DFT results

monoclinic NiPdP4(100) slab (space group P2/c, No. 13) by the study of adsorption in HSE06+D4 (starting from r2SCAN+rVV10's structures) -> adsorption energy E_ads of CO calculated using HSE06 with the D4 dispersion correction -0.76 eV
Zr4Au2C3 (space group P-3m1), (0001) surface by r2SCAN meta-GGA -> work function Φ 3.52 eV
tetragonal Sr3AlHO4 (space group I4/mcm, No. 140) by r2SCAN+rVV10 -> total magnetic moment per atom 0.00 Bohr magnetons per atom
α-iron tetraphosphide (space group P21/c, No. 14) by r2SCAN meta-GGA -> mean atomic volume 14.4 Å³/atom; vs experimental value: FeP4 (C2221): volume 14.13 Å³/atom (diffraction)